Calculated properties

* ScCuZr₂O₆ (space group No. 121): DFT-PBEsol density 5.244 g/cm³, mean nearest-neighbour distance 2.138 angstrom, lattice parameter a 5.449 angstrom, unit cell dimension c 8.255 angstrom, ⟨dNN⟩ (Cu site, 20-fold coordination) 3.079 angstrom
* Zr₂MoHfSi₄ (space group No. 6): DFT-r2SCAN density 7.167 g/cm³, mean nearest-neighbour distance 2.547 angstrom, lattice parameter a 5.185 angstrom, b lattice parameter 3.762 angstrom, unit cell dimension c 6.764 angstrom, angle between the a and c axes of the conventional cell 91.44 deg
* ordered Cd₀.₇₅Zn₀.₂₅Se (space group No. 215): DFT-PBE density 5.308 g/cm³, mean nearest-neighbour distance 2.570 angstrom, lattice parameter a 6.080 angstrom, ⟨dNN⟩ (Se site, 4-fold coordination) 2.635 angstrom
* NiAg3 (space group Pm-3m): DFT-PBEsol density 10.54 g/cm³, mean nearest-neighbour distance 2.771 angstrom, lattice parameter a 3.919 angstrom, ⟨dNN⟩ (Ni site, 12-fold coordination) 2.771 angstrom
* ZrSiGe₂S₈ (space group No. 71): DFT-PBE density 3.517 g/cm³, mean nearest-neighbour distance 2.361 angstrom, lattice parameter a 7.310 angstrom, b lattice parameter 8.192 angstrom, unit cell dimension c 8.217 angstrom, ⟨dNN⟩ (Si site, 6-fold coordination) 2.355 angstrom
* BeZnS₂ (space group No. 156): DFT-PBE density 3.323 g/cm³, mean nearest-neighbour distance 2.177 angstrom, lattice parameter a 3.641 angstrom, unit cell dimension c 6.030 angstrom, average distance from the S site to its first coordination shell 2.209 angstrom
* Ta₂SbVO₁₀ (space group No. 6): DFT (LDA) density 7.170 g/cm³, mean nearest-neighbour distance 1.885 angstrom, lattice parameter a 6.099 angstrom, b lattice parameter 3.707 angstrom, unit cell dimension c 7.133 angstrom, angle between the a and c axes of the conventional cell 94.15 deg
* MgCuW₂O₈ (space group No. 3): DFT-PBE density 7.161 g/cm³, mean nearest-neighbour distance 1.890 angstrom, lattice parameter a 4.712 angstrom, b lattice parameter 5.797 angstrom, unit cell dimension c 4.956 angstrom, angle between the a and c axes of the conventional cell 91.50 deg
* ordered GeS₀.₅Se₀.₅ (space group No. 160): DFT (LDA) density 5.293 g/cm³, mean nearest-neighbour distance 2.600 angstrom, lattice parameter a 3.817 angstrom, unit cell dimension c 19.12 angstrom, ⟨dNN⟩ (Ge site, 6-fold coordination) 2.725 angstrom
* CuPt-ordered In2AsSb (space group R3m): DFT-PBEsol density 5.634 g/cm³, mean nearest-neighbour distance 2.686 angstrom, lattice parameter a 4.460 angstrom, unit cell dimension c 21.88 angstrom, ⟨dNN⟩ (In site, 4-fold coordination) 2.734 angstrom
* InS (space group P63mc): PBE+D3(BJ) density 4.636 g/cm³, mean nearest-neighbour distance 2.533 angstrom, lattice parameter a 3.882 angstrom, unit cell dimension c 32.25 angstrom, ⟨dNN⟩ (In site, 4-fold coordination) 2.599 angstrom [lab value: InS (Pnnm): density = 5.18 g/cm³]
* CsAlH₄ (space group No. 36): DFT-PBE density 2.677 g/cm³, mean nearest-neighbour distance 1.891 angstrom, lattice parameter a 3.874 angstrom, unit cell dimension c 6.842 angstrom, minimum distance from Al to any other atom 1.621 angstrom
* Mg₂ZrSnS₆ (space group No. 146): DFT-PBE density 3.462 g/cm³, mean nearest-neighbour distance 2.543 angstrom, lattice parameter a 6.510 angstrom, unit cell dimension c 17.68 angstrom, ⟨dNN⟩ (Sn site, 6-fold coordination) 2.603 angstrom
* WMoO6 (space group P4/mmm), P4/mmm order with 33% unlike pairs: DFT-PBEsol density 5.694 g/cm³, mean nearest-neighbour distance 1.897 angstrom
* InB₂N₃ (space group No. 42): r2SCAN+rVV10 density 4.566 g/cm³, mean nearest-neighbour distance 1.558 angstrom, lattice parameter a 6.283 angstrom, b lattice parameter 8.473 angstrom, unit cell dimension c 4.876 angstrom, ⟨dNN⟩ (In site, 3-fold coordination) 2.031 angstrom
* IrP₂ (space group No. 14): DFT-r2SCAN density 9.204 g/cm³, mean nearest-neighbour distance 2.254 angstrom, lattice parameter a 5.772 angstrom, b lattice parameter 5.808 angstrom, unit cell dimension c 5.871 angstrom, angle between the a and c axes of the conventional cell 111.3 deg [lab value: density = 9.325 g/cm³ (x-ray), a = 5.74, b = 5.79, c = 5.85 Å (powder, on the paper's own axes)]
* AlV (space group No. 187): DFT-PBEsol density 4.553 g/cm³, mean nearest-neighbour distance 2.701 angstrom, lattice parameter a 2.737 angstrom, unit cell dimension c 4.381 angstrom, ⟨dNN⟩ (Al site, 12-fold coordination) 2.719 angstrom
* Ga4B2N3As3 (space group Cm): DFT-r2SCAN density 5.277 g/cm³, mean nearest-neighbour distance 1.933 angstrom, lattice parameter a 17.99 angstrom, b lattice parameter 2.872 angstrom, unit cell dimension c 6.922 angstrom, angle between the a and c axes of the conventional cell 93.23 deg
* V3S4Se2 (space group P-3m1): rVV10 density 4.313 g/cm³, mean nearest-neighbour distance 2.406 angstrom, lattice parameter a 3.305 angstrom, unit cell dimension c 17.86 angstrom, ⟨dNN⟩ (V site, 6-fold coordination) 2.424 angstrom
* Au₄Ni₂Pd₃Sb₃ (space group No. 156): DFT-PBE density 10.90 g/cm³, mean nearest-neighbour distance 2.594 angstrom, lattice parameter a 4.165 angstrom, unit cell dimension c 16.12 angstrom, average distance from the Ni site to its first coordination shell 2.487 angstrom
* Nb3Ni3SnGeSi2 (space group Pm): DFT-r2SCAN density 7.464 g/cm³, mean nearest-neighbour distance 2.392 angstrom, lattice parameter a 6.227 angstrom, b lattice parameter 3.616 angstrom, unit cell dimension c 6.940 angstrom, angle between the a and c axes of the conventional cell 90.84 deg
* ZrSi₄Ge₅ (space group No. 44): DFT-PBEsol density 4.144 g/cm³, mean nearest-neighbour distance 2.421 angstrom, lattice parameter a 3.925 angstrom, b lattice parameter 3.943 angstrom, unit cell dimension c 29.34 angstrom, ⟨dNN⟩ (Zr site, 4-fold coordination) 2.649 angstrom
* anatase-type ZrO2 (space group I41/amd): DFT-PBE density 4.680 g/cm³, mean nearest-neighbour distance 2.083 angstrom, lattice parameter a 4.032 angstrom, unit cell dimension c 10.76 angstrom, minimum distance from Zr to any other atom 2.083 angstrom [lab value: ZrO2 (baddeleyite, P21/c): density = 5.69 g/cm³ (pigment, specific gravity)]
* Al₈C₃Sn₃ (space group No. 12): DFT-PBEsol density 4.170 g/cm³, mean nearest-neighbour distance 2.150 angstrom, lattice parameter a 21.89 angstrom, b lattice parameter 3.255 angstrom, unit cell dimension c 7.117 angstrom, angle between the a and c axes of the conventional cell 107.3 deg
* L21 Co₂CrSi: DFT (LDA) density 7.811 g/cm³, mean nearest-neighbour distance 2.391 angstrom, lattice parameter a 5.521 angstrom, ⟨dNN⟩ (Cr site, 8-fold coordination) 2.391 angstrom
* Ga₂InP₃ (space group No. 156): DFT-PBEsol density 4.404 g/cm³, mean nearest-neighbour distance 2.380 angstrom, lattice parameter a 3.946 angstrom, unit cell dimension c 9.708 angstrom, ⟨dNN⟩ (In site, 4-fold coordination) 2.494 angstrom
* MnNi₃N (space group No. 123): DFT-PBEsol density 7.995 g/cm³, mean nearest-neighbour distance 2.003 angstrom, lattice parameter a 3.692 angstrom, unit cell dimension c 3.734 angstrom, average distance from the Ni site to its first coordination shell 2.427 angstrom
* ZrTiNbN3 (space group P3m1): DFT-PBEsol density 7.208 g/cm³, mean nearest-neighbour distance 2.170 angstrom, lattice parameter a 3.097 angstrom, unit cell dimension c 7.599 angstrom, ⟨dNN⟩ (Nb site, 6-fold coordination) 2.198 angstrom
* ordered Ge₀.₅Si₀.₅O₂ (space group No. 216): DFT-PBE density 2.368 g/cm³, mean nearest-neighbour distance 1.636 angstrom, lattice parameter a 7.731 angstrom, ⟨dNN⟩ (Ge site, 4-fold coordination) 1.730 angstrom
* KMnO₂ (space group No. 122): DFT-PBE density 3.469 g/cm³, mean nearest-neighbour distance 2.108 angstrom, lattice parameter a 5.957 angstrom, unit cell dimension c 6.800 angstrom, ⟨dNN⟩ (Mn site, 4-fold coordination) 1.875 angstrom
* NbP (space group No. 194), starting prototype: wurtzite: DFT-PBEsol density 5.448 g/cm³, mean nearest-neighbour distance 2.429 angstrom, lattice parameter a 4.207 angstrom, unit cell dimension c 4.927 angstrom, minimum distance from Nb to any other atom 2.429 angstrom [lab value: NbP (tetragonal, I41md): density = 6.5 g/cm³ (298 K)]
* MnZnO₂ (space group No. 8): DFT-PBEsol density 5.225 g/cm³, mean nearest-neighbour distance 1.971 angstrom, lattice parameter a 5.466 angstrom, b lattice parameter 3.275 angstrom, unit cell dimension c 5.682 angstrom, angle between the a and c axes of the conventional cell 107.9 deg